Hg₂Se₇Zn₅ (space group Imm2, #44), neutral Se vacancy defect (site 2 of 4), 28-atom cell
functional: HSE06
computed largest gap near E_F: 1.574 eV
computed HOMO-LUMO energy gap ΔE_HL: 1.574 eV

ordered Ge₀.₂₅Si₀.₇₅ (space group Pm, #6), Sb dopant on a Ge site (next to 3 Ge and 1 Si), 1 in 8
functional: HSE06
computed largest gap near E_F: 0.556 eV
computed HOMO-LUMO energy gap ΔE_HL: 0.000 eV

magnesium heptaboride (space group C2/m, #12), Sn dopant on a Mg site (12-fold site), 1 in 8
functional: rMS-RPBEl
computed largest gap near E_F: 1.106 eV
computed HOMO-LUMO energy gap ΔE_HL: 0.000 eV
measured: undoped MgB7 (Imma): band gap = 1.9 eV (single crystal, UV-vis spectroscopy)

Ca2SnO4 (space group Pbam), Cd substituting for Sn, 1 in 4
functional: r2SCANh
computed largest gap near E_F: 2.598 eV
M_tot per cell: 2 μB
highest spin magnetic moment among all atomic sites: 0.309 μB
measured: undoped Ca2SnO4 (Pbam): band gap = 5.05 eV

SrBi2ZrO6 (space group R3), Sn substituting for Bi (site 2 of 2), 1 in 8
functional: N12
computed largest gap near E_F: 1.837 eV
computed HOMO-LUMO energy gap ΔE_HL: 0.159 eV

Cu₂GeMgSe₄ (space group I4̄2m, #121)
functional: HSE06
computed largest gap near E_F: 1.229 eV
computed HOMO-LUMO energy gap ΔE_HL: 1.229 eV

In3As2Sb (space group P63mc), neutral As-on-Sb antisite, 36-atom cell
functional: SCAN0
computed largest gap near E_F: 0.578 eV
computed HOMO-LUMO energy gap ΔE_HL: 0.578 eV

ordered Ga₀.₇₅Al₀.₂₅N (space group Fmm2, #42)
functional: HSE06
computed largest gap near E_F: 3.605 eV
computed HOMO-LUMO energy gap ΔE_HL: 3.605 eV
measured: Ga0.75Al0.25N (alloy): optical gap = 4.2 eV (film, nanostructure, 10 K, approximate absorption edge, waveguide layer in GaN quantum dot heterostructure, photoluminescence excitation)

Ge₇S₂Se₂Te₃ (space group Cm, #8), Sb dopant on a Ge site (site 6 of 7), 1 in 28
functional: PBEsol
computed largest gap near E_F: 0.297 eV
computed HOMO-LUMO energy gap ΔE_HL: 0.000 eV

trirutile-type nickel tantalate
functional: r2SCAN+rVV10
computed largest gap near E_F: 2.461 eV
computed HOMO-LUMO energy gap ΔE_HL: 2.461 eV

AlF₆NaTl₂ (space group Fm3̄m, #225), Hg dopant on a Tl site, 1 in 8
functional: LDA
computed largest gap near E_F: 2.896 eV
computed HOMO-LUMO energy gap ΔE_HL: 0.123 eV

La2YScO6 (space group Pm), neutral O vacancy (site 6 of 6), 30-atom cell
functional: HSE06
computed largest gap near E_F: 3.698 eV
computed HOMO-LUMO energy gap ΔE_HL: 1.236 eV

ordered Sn₀.₂₅Si₀.₂₅Ge₀.₅ (space group Pmc2₁, #26)
functional: HSE06
computed largest gap near E_F: 0.363 eV
computed HOMO-LUMO energy gap ΔE_HL: 0.363 eV

SSe₉Sn₃Ta₂ (space group P1, #1), neutral Se vacancy defect (site 9 of 9), 30-atom cell
functional: r2SCAN+D3(BJ)
computed largest gap near E_F: 0.338 eV
computed HOMO-LUMO energy gap ΔE_HL: 0.338 eV

AsB₇P₄Sb₂ (space group Cm, #8), neutral B vacancy defect (site 3 of 7), 42-atom cell
functional: HSE06
computed largest gap near E_F: 0.440 eV
computed HOMO-LUMO energy gap ΔE_HL: 0.000 eV

AuS₂Tl (space group P4/mbm, #127)
functional: HSE06
computed largest gap near E_F: 0.602 eV
computed HOMO-LUMO energy gap ΔE_HL: 0.602 eV